First-principles data

With r2SCAN+D3(BJ), we obtain for trigonal NbPt3S8 in P-3m1 a lattice constant a of 3.507 Å, a lattice constant c of 21.42 Å, a density of 6.802 g/cm³, a mean distance to the nearest neighbour of 2.408 Å, a shortest distance from Pt to its first shell of neighbours of 2.376 Å and a longest distance from Pt to its first shell of neighbours of 2.380 Å. Calculations on hexagonal Pt2In in P6_3/mmc (-2% biaxial strain parallel to (0001)) with DFT-r2SCAN yield a lattice constant a of 4.457 Å, a lattice constant c of 5.751 Å, a density of 16.95 g/cm³, a mean distance to the nearest neighbour of 2.674 Å, a shortest distance from Pt to its first shell of neighbours of 2.573 Å and a longest distance from Pt to its first shell of neighbours of 2.948 Å. With DFT-HSE06, we obtain for orthorhombic Be2PN3 in Cmc2_1 a lattice constant a of 8.403 Å, a lattice constant b of 4.857 Å, a lattice constant c of 4.545 Å, a density of 3.259 g/cm³ and a mean distance to the nearest neighbour of 1.653 Å. Experimentally, it has a = 8.461, b = 4.878, c = 4.569 Å (powder X-ray diffraction, on the paper's own axes). Calculations on Pb4Sn2Te3Se3 in C2/m with DFT-r2SCAN yield a lattice constant a of 23.19 Å, a lattice constant b of 4.464 Å, a lattice constant c of 7.689 Å, a density of 7.452 g/cm³, a mean distance to the nearest neighbour of 3.113 Å and a β of the conventional cell of 109.3 °. With DFT-HSE06, we obtain for monoclinic LiLa2NbO6 in P2_1/c a lattice constant a of 5.599 Å, a lattice constant b of 5.794 Å, a lattice constant c of 9.676 Å, a density of 6.117 g/cm³, a mean distance to the nearest neighbour of 2.075 Å and a β of the conventional cell of 125.0 °. As measured, it has a = 5.603, b = 5.763 Å (3.5 K, neutron powder diffraction, on the paper's own axes). Calculations on rhombohedral Mn3Fe2Co2 in R3m with DFT-r2SCAN yield a lattice constant a of 2.425 Å, a lattice constant c of 41.78 Å, a density of 9.235 g/cm³, a mean distance to the nearest neighbour of 2.399 Å, a shortest distance from Fe to its first shell of neighbours of 2.378 Å and a longest distance from Fe to its first shell of neighbours of 2.480 Å. Calculations on Ba2LaIrO6 in C2/m (+0.5% biaxial strain in the (001) plane) with DFT-r2SCAN yield a lattice constant a of 10.53 Å, a lattice constant b of 6.067 Å, a lattice constant c of 6.098 Å, a density of 7.355 g/cm³, a mean distance to the nearest neighbour of 2.173 Å and a shortest distance from O to its first shell of neighbours of 1.974 Å. Calculations on monoclinic InB3P3As in Cm (under an applied pressure of 2 GPa) with DFT-r2SCAN yield a lattice constant a of 12.93 Å, a lattice constant b of 3.422 Å, a lattice constant c of 6.096 Å, a density of 4.317 g/cm³, a mean distance to the nearest neighbour of 2.060 Å and a shortest distance from B to its first shell of neighbours of 1.946 Å. With r2SCAN+D3(BJ), we obtain for orthorhombic TaNb2MoS8 in Pmm2 (under an applied pressure of 1 GPa) a lattice constant a of 3.282 Å, a lattice constant b of 12.03 Å, a lattice constant c of 5.692 Å, a density of 5.315 g/cm³, a mean distance to the nearest neighbour of 2.439 Å and a shortest distance from S to its first shell of neighbours of 2.422 Å. Calculations on monoclinic ordered HfZr0.25Ti0.75O in Cm (-0.8% biaxial strain parallel to (010)) with DFT-r2SCAN yield a lattice constant a of 10.02 Å, a lattice constant b of 6.289 Å, a lattice constant c of 7.316 Å, a density of 9.970 g/cm³, a mean distance to the nearest neighbour of 2.202 Å and a shortest distance from O to its first shell of neighbours of 2.142 Å. With DFT-r2SCAN, we obtain for cubic Hf4O in Pm-3m a lattice constant a of 4.482 Å, a density of 13.47 g/cm³ and a mean distance to the nearest neighbour of 2.426 Å. Calculations on CH3F2NOS in P-1 (-1% biaxial strain in the (100) plane) with HSE06+D3 yield a lattice constant a of 5.197 Å, a lattice constant b of 6.177 Å, a lattice constant c of 6.936 Å, a density of 1.871 g/cm³, a mean distance to the nearest neighbour of 1.302 Å and a shortest distance from N to its first shell of neighbours of 1.446 Å. Experiment gives CH3F2NOS (P-1) a = 5.22, b = 6.383, c = 7.041 Å (single crystal, 140 K, single-crystal X-ray diffraction, on the paper's own axes). Calculations on C6H8B2O4 in P-1 with rVV10 yield a lattice constant a of 4.939 Å, a lattice constant b of 5.224 Å, a lattice constant c of 7.274 Å, a density of 1.553 g/cm³ and a mean distance to the nearest neighbour of 1.113 Å. Measurements on it find a = 4.989, b = 5.305, c = 7.368 Å (293 K, X-ray diffraction, on the paper's own axes). Calculations on AgCNSe in Pnnm with DFT-r2SCAN yield a lattice constant a of 7.268 Å, a lattice constant b of 11.33 Å, a lattice constant c of 4.335 Å, a density of 3.960 g/cm³, a mean distance to the nearest neighbour of 1.584 Å and a shortest distance from N to its first shell of neighbours of 1.169 Å. With DFT-r2SCAN, we obtain for trigonal Pd2AuTe6 in P-31m a lattice constant a of 7.131 Å, a lattice constant c of 5.186 Å, a density of 8.546 g/cm³, a mean distance to the nearest neighbour of 2.741 Å, a shortest distance from Au to its first shell of neighbours of 2.833 Å and a longest distance from Au to its first shell of neighbours of 2.833 Å. Calculations on rhombohedral Au2NiSn in R3m with DFT-r2SCAN yield a lattice constant a of 4.295 Å, a lattice constant c of 13.80 Å, a density of 12.91 g/cm³, a mean distance to the nearest neighbour of 2.573 Å, a shortest distance from Au to its first shell of neighbours of 2.595 Å and a longest distance from Au to its first shell of neighbours of 2.990 Å. Calculations on rhombohedral ScZnGaO4 in R3m with DFT-r2SCAN yield a lattice constant a of 3.281 Å, a lattice constant c of 25.57 Å, a density of 5.100 g/cm³, a mean distance to the nearest neighbour of 1.969 Å, a shortest distance from Sc to its first shell of neighbours of 2.140 Å and a longest distance from Sc to its first shell of neighbours of 2.150 Å. Calculations on monoclinic NbW2S5Te in Cm with r2SCAN+D3(BJ) yield a lattice constant a of 12.73 Å, a lattice constant b of 3.296 Å, a lattice constant c of 9.969 Å, a density of 7.006 g/cm³, a mean distance to the nearest neighbour of 2.444 Å and a β of the conventional cell of 122.0 °. Calculations on tetragonal InCuFe2S4 in I-42m (-0.75% biaxial strain parallel to (001)) with DFT-PBEsol yield a lattice constant a of 5.284 Å, a lattice constant c of 10.70 Å, a density of 4.649 g/cm³, a mean distance to the nearest neighbour of 2.267 Å, a shortest distance from Cu to its first shell of neighbours of 2.262 Å and a longest distance from Cu to its first shell of neighbours of 2.262 Å. With DFT-PBEsol, we obtain for Sc3Fe2RuSi3 in Amm2 (-2.4% biaxial strain in the (001) plane) a lattice constant a of 3.302 Å, a lattice constant b of 11.17 Å, a lattice constant c of 6.842 Å, a density of 5.684 g/cm³, a mean distance to the nearest neighbour of 2.449 Å and a shortest distance from Sc to its first shell of neighbours of 2.601 Å. Calculations on trigonal HfV8Mo2W in P3m1 (under an applied pressure of 2.5 GPa) with DFT-r2SCAN yield a lattice constant a of 4.990 Å, a lattice constant c of 8.042 Å, a density of 9.211 g/cm³, a mean distance to the nearest neighbour of 2.595 Å, a shortest distance from V to its first shell of neighbours of 2.442 Å and a longest distance from V to its first shell of neighbours of 2.940 Å. Calculations on tetragonal WSbBi in I4/mmm with r2SCAN+rVV10 yield a lattice constant a of 3.241 Å, a lattice constant c of 29.33 Å, a density of 11.09 g/cm³ and a mean distance to the nearest neighbour of 2.877 Å. With DFT-PBEsol, we obtain for tetragonal YFeGe in P4/nmm a lattice constant a of 4.060 Å, a lattice constant c of 6.447 Å, a density of 6.792 g/cm³ and a mean distance to the nearest neighbour of 2.542 Å. Calculations on monoclinic K2Ti4O9 in C2/m (under an applied pressure of 8 GPa) with DFT-HSE06 yield a lattice constant a of 17.40 Å, a lattice constant b of 3.731 Å, a lattice constant c of 11.76 Å, a density of 3.755 g/cm³, a mean distance to the nearest neighbour of 1.912 Å and a shortest distance from Ti to its first shell of neighbours of 1.689 Å. Measurements on K2Ti4O9 (C2/m) find a = 18.25, b = 3.79, c = 12.01 Å (on the paper's own axes). Calculations on TaNi3 in P21/m with DFT-r2SCAN yield a lattice constant a of 4.502 Å, a lattice constant b of 5.078 Å, a lattice constant c of 8.570 Å, a density of 12.32 g/cm³, a mean distance to the nearest neighbour of 2.526 Å and a β of the conventional cell of 100.8 °. In experiments on it, a = 4.532, b = 5.125, c = 8.632 Å (quoted cell, on the paper's own axes). With DFT-r2SCAN, we obtain for monoclinic ordered Sc3Hf0.5Zr0.5O in Cm a lattice constant a of 10.31 Å, a lattice constant b of 6.465 Å, a lattice constant c of 5.713 Å, a density of 4.983 g/cm³, a mean distance to the nearest neighbour of 2.310 Å and a β of the conventional cell of 90.02 °. With DFT-r2SCAN, we obtain for tetragonal La4Cu4O4SSe3 in P4mm a lattice constant a of 5.714 Å, a lattice constant c of 8.733 Å, a density of 6.656 g/cm³, a mean distance to the nearest neighbour of 2.397 Å, a shortest distance from La to its first shell of neighbours of 2.367 Å and a longest distance from La to its first shell of neighbours of 2.375 Å. Calculations on CuNbMo14 in Cmmm (at 2 GPa) with DFT-r2SCAN yield a lattice constant a of 6.293 Å, a lattice constant b of 8.892 Å, a lattice constant c of 8.869 Å, a density of 10.04 g/cm³, a mean distance to the nearest neighbour of 2.698 Å and a shortest distance from Mo to its first shell of neighbours of 2.686 Å. Calculations on monoclinic Hf2Nb3Te4 in Cm with DFT-r2SCAN yield a lattice constant a of 14.77 Å, a lattice constant b of 3.799 Å, a lattice constant c of 10.46 Å, a density of 9.151 g/cm³, a mean distance to the nearest neighbour of 2.852 Å and a β of the conventional cell of 134.9 °. Calculations on Ag2CuAl4 in R3m with DFT-r2SCAN yield a lattice constant a of 2.890 Å, a lattice constant c of 45.14 Å, a density of 5.907 g/cm³, a mean distance to the nearest neighbour of 2.684 Å, a shortest distance from Ag to its first shell of neighbours of 2.769 Å and a longest distance from Ag to its first shell of neighbours of 2.890 Å. With DFT-r2SCAN, we obtain for Ni2In in Pnma a lattice constant a of 5.303 Å, a lattice constant b of 3.927 Å, a lattice constant c of 7.796 Å, a density of 9.498 g/cm³, a mean distance to the nearest neighbour of 2.553 Å and a shortest distance from In to its first shell of neighbours of 2.548 Å. Calculations on cubic LaPt3 in Pm-3m with DFT-r2SCAN yield a lattice constant a of 4.215 Å, a density of 16.06 g/cm³ and a mean distance to the nearest neighbour of 2.980 Å. As measured, it has a = 4.074 Å (diffraction).